Calculated properties

Hf3AlN [Cmcm], neutral N vacancy by DFT-r2SCAN -> change in total cell magnetization due to one vacancy 0.00 μB
Ga$_{8}$RuSc$_{2}$ [P4/mmm] by DFT-r2SCAN -> calculated density 6.71 g/cm^3, E$_{hull}$ (compound itself excluded from the hull) 11 meV per atom, atomisation energy per atom 3.86 eV per atom, density of states at the Fermi energy 0.27 per eV per atom
Nb4CoSi [P4/mcc], (102) surface, no spin by DFT-r2SCAN -> surface energy per unit area 2.68 J/m^2
InS$_{3}$Y [P2$_{1}$/m] by HSE06+D3 -> magnetic moment 0.00 Bohr magnetons per atom
AgAs$_{7}$In$_{32}$P$_{24}$ [Cmm2], (1 0 0) facet by r²SCAN+rVV10 -> surface energy per unit area 0.78 J/m^2
CoIr$_{7}$ [Fm$\bar{3}$m] by DFT-r2SCAN -> calculated density 20.90 g/cm^3, E$_{hull}$ (compound itself excluded from the hull) 1 meV per atom, atomisation energy per atom 6.82 eV per atom, density of states at the Fermi energy 0.76 per eV per atom
Ge$_{4}$HfZr [Amm2] by DFT-PBEsol -> calculated density 8.82 g/cm^3, E$_{hull}$ (compound itself excluded from the hull) -1 meV per atom, density of states at the Fermi energy 0.28 per eV per atom
Ni$_{2}$O$_{4}$Si [Pnma], neutral vacancy on the Ni sublattice by r²SCAN+U -> change in total cell magnetization due to one vacancy 3.98 μB
Co2Ir3 [R-3m] by DFT-r2SCAN -> shear modulus of elasticity 175 GPa, Young modulus 440 GPa
SrAu2F8 [I422] by r²SCAN, quasi-harmonic to first order -> average linear CTE at 300 K (r2SCAN) 20.4 ×10⁻⁶ K⁻¹, thermodynamic Gruneisen parameter γ$_{th}$ at T = 300 K from the r2SCAN meta-GGA 0.89, α$_{V}$ B$_{T}$ (300 K, r²SCAN) 1.88 MPa/K
Ta3Te2 [I4/mmm] by r²SCAN+rVV10 -> E$_{form}$ -0.28 eV per atom
GaInO$_{5}$Zn$_{2}$ [P6$_{3}$/mmc] by DFT-HSE06 -> calculated smallest direct band-gap energy E$_{g}$,dir 3.06 eV [experiment: band gap = 3.23 eV (powder, optical gap)]